- orthorhombic InWO4 in Cmmm, orthorhombic: r2SCAN volume 12.0 Å³/atom
- Cd4ZnSTe4 in Imm2: PET-MAD-S 1.6 (machine-learned potential) volume 31.7 Å³/atom
- monoclinic AlW3Mo2 in Cm, monoclinic: SevenNet-0 (machine-learned potential) volume 15.9 Å³/atom
- tetragonal AuPdLaGe2 in P4/nmm, tetragonal: r²SCAN+SOC volume 20.1 Å³/atom
- monoclinic Ni9Ti2Zr4 in Cm, monoclinic: PBEsol volume 13.9 Å³/atom
- TiVAl2 in P4/mmm: r2SCAN volume 15.0 Å³/atom
- monoclinic In5N2As2Sb in Cm, monoclinic: r2SCAN volume 23.4 Å³/atom
- monoclinic AlZnV3TiC2 in Cm, monoclinic: PBEsol volume 12.0 Å³/atom
- tetragonal Co5Rh2Ir in I4/mmm, tetragonal: r2SCAN volume 12.4 Å³/atom
- orthorhombic PdNiTi2 in Cmmm, orthorhombic: HSE06 volume 14.2 Å³/atom
- tetragonal PbCs2F2Cl2 in I4/mmm, tetragonal: PBEsol volume 29.1 Å³/atom
- tetragonal Al6FeMnSc8 in I4/mmm, tetragonal: PBEsol volume 17.8 Å³/atom
- orthorhombic NbGeTe4 in Cmc21, orthorhombic: r²SCAN+D3(BJ) volume 27.9 Å³/atom
- cubic RhNb3 in Fm-3m, cubic: r2SCAN volume 16.7 Å³/atom [measured: RhNb3 (Pm-3n): volume 16.73 Å³/atom (diffraction)]
- rhombohedral HfCsTe2 in R3m, rhombohedral: HISS volume 33.8 Å³/atom
- orthorhombic Mg4SbAsN in Cmcm, orthorhombic: r2SCAN volume 18.0 Å³/atom
- trigonal AlSCl in P3m1, trigonal: rev-vdW-DF2 volume 23.2 Å³/atom
- monoclinic IrScO4 in P21/c, monoclinic: PBEsol volume 11.0 Å³/atom
- monoclinic PtPdCs4Te4 in C2/m, monoclinic: PET-OMAD-S (machine-learned potential) volume 37.0 Å³/atom
- TaPt3Ni in C2/c: PBEsol volume 14.5 Å³/atom
- La4RuCu3 in Pmm2: HSE06 volume 25.2 Å³/atom
- L12 Fe3Pt in Pm-3m: PET-OMat-S (machine-learned potential) volume 13.1 Å³/atom [measured: volume 14.49 Å³/atom (diffraction)]
- BaNiGe2 in P21/m: HSEsol volume 20.8 Å³/atom
- PdNi3 in R-3m: r2SCAN volume 11.8 Å³/atom